Calculated properties

* GeSbTe3 (R-3, No. 148): rVV10 mean atomic volume 33.7 Å3/atom
* Sc3Ru2In3 (P31m, No. 157), neutral Ru_Sc, periodic cell with 24 atoms: r²SCAN mean outward NN displacement Δr around the defect -0.089 angstrom, maximum displacement of a host atom from its unrelaxed position 0.290 angstrom
* MoPt5 (P-62m, No. 189), (10-10) facet, 12.4 Å slab: HSE06 calculated E_gap 0.00 eV
* La4CuZn (P4/mmm, No. 123), (110) facet, 7.9 Å slab: HSE06 workfunction 2.76 eV
* La8Ge3Se5 (R-3m), S substituting for Se (site 1 of 3), 1 in 10: HSE06 electronic DOS in a window of about ±0.4 eV centered on the Fermi energy 0.234 states/eV per atom
* Sr2Au2Al (Fdd2), (100) surface, 10.8 Å film: HSEsol calculated E_gap 0.00 eV
* LaIr2Ga2 (P4/nmm, No. 129): optPBE-vdW electronic DOS in a window of about ±0.4 eV centered on the Fermi energy 0.517 states/eV per atom
* VCr2Mn3 (P4/mmm, No. 123): r²SCAN lattice parameter a 2.814 angstrom, unit-cell edge length c 8.440 angstrom
* BiSeI (P21/m, No. 11), atomically thin sheet, 3 ML: rVV10 energy of cleavage 0.31 J m⁻²
* WV3Se8 (Cm, No. 8), atomically thin sheet, 2 ML: LDA electronic DOS in a window of about ±0.2 eV centered on the Fermi energy 0.690 states/eV per atom, highest spin magnetic moment among all atomic sites 0.465 Bohr magnetons
* Sr5CaO6 (C2/m, No. 12): PBEsol calculated max. energy gap near EF 3.222 eV, calculated HOMO-LUMO gap 3.222 eV
* Ag7Al (P-1, No. 2), neutral v_Ag (site 4 of 4), Ag-rich limit, 24-atom supercell: HSE06 (remark: doubtful: it includes the strain energy of another functional's geometry) E_f 0.73 eV
* Sr2Rh3AgSb4 (P-4m2, No. 115), neutral v_Sr, periodic cell with 30 atoms: r²SCAN mean outward NN displacement Δr around the defect -0.015 angstrom, maximum displacement of a host atom from its unrelaxed position 0.066 angstrom
* In2GaP2As (Cm), (010) surface, 10.2 Å film: r2SCAN+D3(BJ)-ATM valence band maximum below the vacuum level 5.29 eV
* CsHgBiF6 (P312, No. 149): HSE06 mean atomic volume 23.7 Å3/atom
* RuIrPd (P3m1): r²SCAN mean atomic volume 14.2 Å3/atom
* Fr2As3 (Fmmm, No. 69): HSE06 calculated E_gap 0.96 eV
* NbC (P-6m2, No. 187): PBEsol mean atomic volume 11.3 Å3/atom [experimental value: NbC (Fm-3m): volume = 11.16 Å³/atom (diffraction)]
* Y5Pd4In (P4/mmm, No. 123), (101) facet, 3.4 Å slab: PBEsol electronic DOS in a window of about ±0.2 eV centered on the Fermi energy 0.990 states/eV per atom
* Rb2OsF2Cl4 (C2/m, No. 12), neutral v_F, periodic cell with 36 atoms: PBEsol total spin magnetic moment of the cell 7 Bohr magnetons, highest spin magnetic moment among all atomic sites 1.022 Bohr magnetons
* MgCuVO4 (Cmcm, No. 63), S_O (4-fold site), 1 of 16 replaced: HSE06 calculated max. energy gap near EF 2.262 eV, calculated HOMO-LUMO gap 2.262 eV
* MgHgSe2 (P1), neutral Hg vacancy (site 1 of 2), 32-atom cell: HSE06 calculated max. energy gap near EF 1.617 eV, calculated HOMO-LUMO gap 1.617 eV
* Ir3Zn7 (C2/m), (100) surface, 20.0 Å film: PBEsol surface energy 1.96 J m⁻²
* Zr3VS8 (R-3m, No. 166), atomically thin sheet, 1L: PBEsol+DMFT calculated E_gap 0.00 eV
* NiCu2Al3 (P4/mmm, No. 123): r²SCAN formation enthalpy -0.38 eV per atom
* monoclinic MgWO4, (001) facet, 9.9 Å slab: WC CBM depth below vacuum 3.97 eV
* CrIr4 (I4/m, No. 87), (001) facet, 9.4 Å slab: PBEsol surface energy 3.40 J m⁻²
* SrZrO3 (C2/c, No. 15): optB88-vdW calculated E_gap 4.15 eV
* Pt4Cu3Sn (I4/mmm, No. 139), neutral N_i, periodic cell with 32 atoms: PBEsol electronic DOS in a window of about ±0.4 eV centered on the Fermi energy 0.403 states/eV per atom
* InGa5Al2N8 (P-42m), neutral In interstitial, 32-atom cell, from the pure elements: LDA (remark: doubtful: it includes the strain energy of another functional's geometry) E_f 9.23 eV
* BaPdAlSi2 (I-4m2, No. 119), (100) facet, 6.4 Å slab: r2SCAN+rVV10 (remark: doubtful: it includes the strain energy of another functional's geometry) surface energy 1.12 J m⁻²
* MnRh5Se8 (I-4m2, No. 119), P_Se (next to 4 Rh), 1 of 16 replaced: r²SCAN substitution energy 0.37 eV